DFT results

Formula  Space group  System  Theory  Remark  Mean atomic volume [A^3/atom]  expt.
GaAu2Ge2  Cmc21  -  GGA-PBEsol  -  20.4  -
HgAg3Y4  P4/mmm  -  PET-MAD-S 1.6 (machine-learned potential)  -  24.4  -
Pd3Cr  I4/mmm  at p = 2.5 GPa  GGA-PBEsol  -  13.9  -
Cd3Be2Se2Te3  R3m  -  GGA-PBEsol  -  26.9  -
Nb5C4N  R-3m  at p = 5 GPa  r²SCAN  -  11.0  -
GeBi2S2Te2  Pmm2  -  PET-OMat-S (machine-learned potential)  -  32.3  -
SrAuO2  C2/m  -0.5% uniaxial strain along [010]  HSE  -  15.9  -
C2H18HgN2O12S2  P-1  at p = 1 GPa  r²SCAN+rVV10+SOC  -  8.6  -
C14H18Br2At2N2  P-1  -  HSE  -  15.3  -
C32H22Br2O2  P-1  at p = 2 GPa  HSE06+D3(BJ)  -  9.0  C32H22Br2O2 (P-1) at ambient pressure: volume 10.48 Å³/atom (153 K, diffraction)
Pt2Ta3ZrGe4  Cm  -  GGA-PBEsol  -  16.6  -
Ge5SSe3Te  R3m  -  r²SCAN  -  23.9  -
Ir8Te5S7  P1  -  PET-MAD-S 1.6 (machine-learned potential)  -  18.9  -
orthorhombic CaVO3  Pnma  -  r²SCAN  -  10.7  -
InTe  Fm-3m  -1% uniaxial strain along [110]  r²SCAN+D3(BJ)  -  29.3  unstrained InTe (Fm-3m): volume 29.22 Å³/atom (diffraction)
MgMnNb6  Pm-3  -  r²SCAN+SOC  -  17.1  -
Ti2MoAl  P4/mmm  -  LDA  -  15.2  -
LuAlB2O6  R-3  +2.4% biaxial strain in the (0001) plane  GGA-PBEsol  -  9.7  -
TlLaSeTe  P-6m2  -  PET-OMat-S (machine-learned potential)  -  35.6  -
N-Nb2O5  C2/m  -3.6% biaxial strain in the (001) plane  GGA-PBEsol  doubtful: the cell isn't fully relaxed  13.2  unstrained Nb2O5 (C2/c): volume 11.91 Å³/atom (diffraction)
Mg2CaS3  Immm  -  r²SCAN  -  19.5  -
Bi2Sn3P6  R3m  -  MACE-MPA-0 (machine-learned potential)  -  22.9  -
Al5Cu4Rh  C2/m  -  HSE  -  14.1  -
In2SrBa  R3m  -  r²SCAN+SOC  -  39.2  -